Task: estimate the PET-OMat-S (machine-learned potential) result for SSe$_3$Te$_2$Zn$_6$ (space group P3m1, #156).
Answer: Voigt–Reuss–Hill shear modulus 24.98 GPa, Young's modulus (Voigt–Reuss–Hill average) 64.44 GPa, elastic constant C$_{11}$ 89.93 GPa, elastic constant C$_{12}$ 33.43 GPa, elastic constant C$_{13}$ 28.58 GPa and elastic constant C$_{33}$ 99.22 GPa

Task: estimate the DFT-PBEsol result for Fe$_4$Pt (space group I4/mmm, #139).
Answer: near-Fermi-level density of states (DOS, window half-width ≈ 0.2 eV) 0.950 states/eV per atom, degree of spin polarisation around E$_F$ -61.39 % and max. atomic spin moment m$_s$ 2.845 μB

Q: What does DFT-PBE give for TbN (space group Fm-3m) (+1.6% uniaxial strain along [111])?
A: The total magnetic moment per atom is 3.03 μ_B/atom.
Experimentally, unstrained TbN (Fm-3m) has a saturation moment per atom of 3.15 μB (0 K).

Task: estimate the LAK result for Li$_3$Mn$_3$O$_8$Sb (space group C2/m, #12).
Answer: max. atomic spin moment m$_s$ 4.480 μB

Task: estimate the MACE-MPA-0 (machine-learned potential) result for Sc4Al3N7 (space group R3m).
Answer: bulk modulus B 220 GPa

Q: What does DFT-PBE give for ilmenite-type CoO$_3$Ti ((10$\bar{1}$0) biaxial strain, ε = -3%)?
A: The cell length c is 13.58 Å, the ρ is 5.121 g/cm3, the mean nearest-neighbor separation is 1.899 Å, the distance from titanium to the closest atom in its first coordination shell is 1.858 Å, the d$_{max}$ from Ti to its first coordination shell is 2.121 Å and the out-of-plane strain ε$_⊥$ for the (10$\bar{1}$0) orientation is 3.000 %.
As measured, unstrained CoO3Ti (R-3) has a = 5.06, c = 13.892 Å (single crystal, 100 K, single-crystal X-ray diffraction). As measured, unstrained CoO3Ti (rhombohedral, R-3) has a density of 5 g/cm³ (298 K).

Q: What does DFT-PBE give for C$_2$SiTa (space group P6$_3$mc, #186)?
A: The near-Fermi-level density of states (DOS, window half-width ≈ 0.2 eV) is 0.343 states/eV per atom.

Q: What does HSE06@PBE give for In$_5$N$_8$Y$_3$ (space group Cmm2, #35) ((001) biaxial strain, ε = +2.4%)?
A: The calculated direct gap E$_g$,dir is 1.716 eV.

Q: What does PET-OMAD-S (machine-learned potential) give for gamma-Si3N4 (space group Fd-3m)?
A: The relative total energy (P31c phase taken as zero) is 76.46 meV/atom.

Q: What does DFT-PBE give for ZnSnO3 (space group P2/c)?
A: The volume is 11.7 Å^3/atom.

Task: estimate the DFT-PBEsol result for CsCuBr3 (space group C2221).
Answer: volume 29.6 Å^3/atom
Experimentally, it has a volume of 30.98 Å³/atom (diffraction).

Q: What does DFT-r2SCAN give for AlGa$_2$PSb$_2$ (space group P3m1, #156)?
A: The near-Fermi-level density of states (DOS, window half-width ≈ 0.2 eV) is 0.029 states/eV per atom.

Task: estimate the DFT-r2SCAN result for Co$_3$Fe (space group Pm$\bar{3}$m, #221) (using the Pt$_3$Fe cell parameters).
Answer: near-Fermi-level density of states (DOS, window half-width ≈ 0.2 eV) 0.926 states/eV per atom, average v$_F$ 3.353 10⁵ m/s, degree of spin polarisation around E$_F$ -62.04 % and max. atomic spin moment m$_s$ 3.256 μB

Task: estimate the DFT-PBE result for ordered KTa$_{0.5}$Nb$_{0.5}$O$_3$ (space group P4/mmm, #123) (uniaxial [001] strain of -2.4%).
Answer: unit-cell parameter a 4.041 Å, cell length c 7.858 Å, ρ 5.798 g/cm3, mean nearest-neighbor separation 2.156 Å, distance from niobium to the closest atom in its first coordination shell 1.963 Å and d$_{max}$ from Nb to its first coordination shell 2.021 Å

Task: estimate the DFT-PBE result for tetragonal SrHfO3 (space group I4/mcm) (+4.5% biaxial strain in the (001) plane).
Answer: volume 14.9 Å^3/atom

Q: What does DFT-PBE give for CoHf$_2$Pt$_3$Si$_4$ (space group C222, #21)?
A: The ρ is 11.99 g/cm3, the mean nearest-neighbor separation is 2.445 Å, the unit-cell parameter a is 5.541 Å, the b-axis length is 10.06 Å, the cell length c is 5.535 Å and the avg. NN distance at the Pt site (4 neighbors) is 2.431 Å.